r2SCAN+rVV10 predicts that MgIn2S4 (P63mc) (remark: doubtful: it includes the strain energy of another functional's geometry) has a formation energy of -0.99 eV per atom.
LDA+U gives BaMnCO3F2 (P6_3/m, #176) (spins alternating (0001) planes) (remark: doubtful: it includes the strain energy of another functional's geometry) an energy relative to the ferromagnetic start of -0.18 meV per Mn atom.
DFT-PBEsol gives CoRu2Pd (P4/mmm, #123) a magnetocrystalline anisotropy per volume (positive for an easy axis) of -0.230 MJ/m³, an orbital moment of the most magnetic element of 0.033 μB, a Poisson's ratio (Hill average) of 0.285, a longitudinal speed of sound in a polycrystal of 6.298 km/s, a transverse speed of sound in a polycrystal of 3.452 km/s and an elastic Debye temperature of 489.4 K.
DFT-r2SCAN gives Fe2CoNi9 (P4/mmm, #123) a density of states within about 0.4 eV of the Fermi level of 0.791 states/eV per atom, a spin polarisation near the Fermi level of -64.49 % and a largest spin moment on one atom of 3.152 μB.
MACE-MPA-0 (machine-learned potential) predicts that ScMnCu2 (P4/mmm, #123) (remark: doubtful: it relaxed to a cell whose proportions differ from the given one's by over 8%) has a bulk modulus of 93 GPa.
r2SCAN+D3(BJ) predicts that Hf2TiTe6 (C2/m, #12) (-1% biaxial strain in the (100) plane) has a longest distance from Ti to its first shell of neighbours of 2.797 Å and a strain normal to the (100) plane of 0.880 %.
revTPSS gives NbCoNiAl (F-43m, #216) (-1.5% biaxial strain in the (001) plane, other dimensions held) a net magnetic moment of 0.29 μB per atom.
PET-MAD-S 1.6 (machine-learned potential) predicts that ordered Sn0.6Ge0.4 (Cm, #8) (+3.6% shear strain between [100] and [010]) has an energy relative to the unstrained cell of 1.697 meV/atom and a shear stress of 0.610 GPa.
DFT-HSE06 predicts that UCuSb2 (P4/nmm) has a calculated band gap of 0.00 eV.
rev-vdW-DF2 predicts that PtNO2F6 (Cmmm, #65) (at 4 GPa) has a volume of 11.5 Å³ per atom.
MACE-MPA-0 (machine-learned potential) predicts that PdPtCu2O4 (P2/m, #10) (-1% uniaxial strain along [001]) has a volume of 11.4 Å³ per atom.
PET-OMat-S (machine-learned potential) gives La6Pt2Au (P-31m) an elastic constant C44 of 11.35 GPa, a Poisson's ratio (Hill average) of 0.403, a longitudinal speed of sound in a polycrystal of 2.589 km/s, a transverse speed of sound in a polycrystal of 1.045 km/s and an elastic Debye temperature of 107.1 K.
DFT-r2SCAN predicts that CsTiI3 (P6_3/mmc, #194) (+2% biaxial strain in the (10-10) plane, other dimensions held) has a net magnetic moment of 0.40 μB per atom.
DFT-r2SCAN predicts that PbGe4O9 (C2, #5) (+1.2% uniaxial strain along [100]) has a volume of 12.9 Å³ per atom. In experiments on unstrained PbGe4O9 (C2), the volume is 12.59 Å³/atom (diffraction).
SevenNet-0 (machine-learned potential) predicts that LaNiGa5 (P4/mmm, #123) has a shear modulus (Hill average) of 25.68 GPa, a Young's modulus (Hill average) of 69.25 GPa, an elastic constant C11 of 111.6 GPa, an elastic constant C12 of 55.79 GPa, an elastic constant C13 of 57.00 GPa and an elastic constant C33 of 123.5 GPa.
DFT-r2SCAN predicts that Cu8Ge (I4/mmm, #139) (at 10 GPa) has a density of states within about 0.2 eV of the Fermi level of 0.262 states/eV per atom.
DFT-r2SCAN predicts that Cd6Cu (R-3, #148) (on the lattice of Ag6Cu) has a bulk modulus of 157 GPa.
optPBE-vdW predicts that VS (Fm-3m, #225) (remark: not the ground state) has a net magnetic moment of 1.41 μB per atom.
DFT-HSE06 predicts that LuNi5 (P6/mmm) (+3% uniaxial strain along [0001], other dimensions held) (remark: doubtful) has an energy relative to the unstrained cell of 9.053 meV/atom and a uniaxial stress, positive in tension of 6.887 GPa.
PET-OMat-S (machine-learned potential) gives LaRhPdSbAs (P4/nmm) a formation energy of -0.98 eV per atom.
rVV10 predicts that C18H8N4O2 (C2/m, #12) (at 0.5 GPa) has a hole mass (harmonic mean over directions) of 1.799 m_e.
AK13 gives Sn5SiN8 (R-3m) a mean electron effective mass of 0.15 electron masses.
rMS-RPBEl gives Co2Pt (P-3m1) a volume of 12.5 Å³ per atom.
RS-DDH gives HgCl2 (Pnma, #62) (+4.5% biaxial strain in the (100) plane, other dimensions held) a calculated smallest direct gap of 5.759 eV. In the lab, unstrained HgCl2 (Pnma) shows a band gap of 4.4 eV.